DFT results

Mg3O16RhW4 (space group P-1); r2SCAN+U; site magnetic moment (max.) 0.53 μB; μ_0M_s 0.00 T; magnetic energy difference ΔE = E_other − E_FM (lowest-energy other order) -9 meV per magnetic atom
Bi3O12Sr5 (space group P-1); DFT-r2SCAN; elongation of the Wulff shape 1.06; degree of flatness of the equilibrium particle shape 1.05; fractional area of the dominant set of symmetry-equivalent faces on the Wulff polyhedron 16 %; average surface energy γ_avg of the Wulff particle 0.90 J m-2; formation energy of a 5-nanometer particle -2.035 eV atom⁻¹
NdAsO4 (space group P21/c); the free ion's multiplets; free-ion μ_eff of the f ion at room temperature 3.7 μB
AlF5Na2 (space group Cmcm), Ca-on-Na substitution (CaNa); r2SCAN, against HSE06's band edges; donor transition level below the conduction band minimum 1.28 eV; deepest defect level measured from the nearest band edge 1.28 eV
Rb2OsO5 (space group Pnma); DFT-r2SCAN; degree of flatness of the equilibrium particle shape 1.29; elongation of the Wulff shape 1.08; ECS sphericity 0.93; formation energy of a 5-nanometer particle -1.455 eV atom⁻¹
Bi2CuO4 (space group P4/ncc); r2SCAN+U+rVV10; G 29 GPa; Young's modulus (Y) 76 GPa
O6Se2Sn (space group Pa-3); DFT-r2SCAN (remark: with most of the surface rearranged); average surface energy γ_avg of the Wulff particle 0.52 J m-2; fractional area of the dominant set of symmetry-equivalent faces on the Wulff polyhedron 97 %; degree of flatness of the equilibrium particle shape 1; elongation of the Wulff shape 1; ECS sphericity 0.82; formation energy of a 5-nanometer particle -1.068 eV atom⁻¹
MgO6Sn2Sr (space group P42/nmc); r2SCAN+U, scaled to measurement; Mn²⁺ emission energy (r2SCAN+U) 2.45 eV
NaLi6Pb8Cl24 (space group P-1), (1-12) surface; DFT-r2SCAN (remark: perhaps lowered by a distortion); specific surface energy 0.2 J m-2
KAg23Ni7InF48 (space group P-1); r2SCAN+U; incompressibility 68 GPa
Bi2C4Hf3Ti3 (space group P3m1); DFT-r2SCAN; E_f -0.8 eV atom⁻¹
Ni2GeO4 (space group Fd-3m); r2SCAN+U+rVV10; magnetic moment 0.0 Bohr magnetons per atom
Er2Se2Te (space group Immm), (011) slab; r2SCAN+rVV10 (remark: 4f levels left out); ionization potential (IP) 5.8 eV
tetragonal antiperovskite AsCr3N; DFT-r2SCAN; density ρ 6.83 g/cm³; formation energy with respect to competing phases 137 meV per atom; energy of cohesion 3.99 eV atom⁻¹; D(E_F) 0.53 per eV per atom
perovskite GaO3Y (space group Pnma), F-on-O substitution (FO); the study of a defect in HSE06 (with r2SCAN's lattice and size correction); HSE06 dopant donor ionization energy E_C − E_D 0.21 eV; HSE06 defect acceptor level above the VBM 5.58 eV; min(E_T − E_V, E_C − E_T) for the deepest defect level in HSE06 0.21 eV
CoFO (space group Pmn21), (021) slab; r2SCAN+U (remark: may be polar); specific surface energy 0.9 J m-2
Ag3Al3Hg2Te8 (space group P-4); r2SCAN+rVV10; density ρ 6.05 g/cm³; formation energy with respect to competing phases 6 meV per atom; energy of cohesion 2.97 eV atom⁻¹
AlRu8Si5Ti2 (space group P4/mmm); DFT-r2SCAN; average volume per atom 13 Å³/atom
cristobalite-type AsBO4 (space group I-4); G0W0@r2SCAN (with r2SCAN's spin-orbit coupling added); calculated spin-orbit-corrected G0W0 minimum direct gap 8.72 eV; calculated G₀W₀+SOC gap difference E_g(direct) − E_g(fundamental) 0.42 eV
O8TeV2 (space group P-3); r2SCAN+U+rVV10; G 21 GPa; Young's modulus (Y) 52 GPa
CoSeTe (space group Pbca); DFT-r2SCAN; average volume per atom 20 Å³/atom
CdIn2N4Sn (space group Pmc21); DFT-r2SCAN; magnetic moment 0.0 Bohr magnetons per atom
Se2Si (space group P21/c); r2SCAN+D4; average volume per atom 27 Å³/atom [measured: Se2Si (Ibam): volume = 28.28 Å³/atom (diffraction)]
Ge24O72PbSi11 (space group P1); DFT-r2SCAN; average volume per atom 15 Å³/atom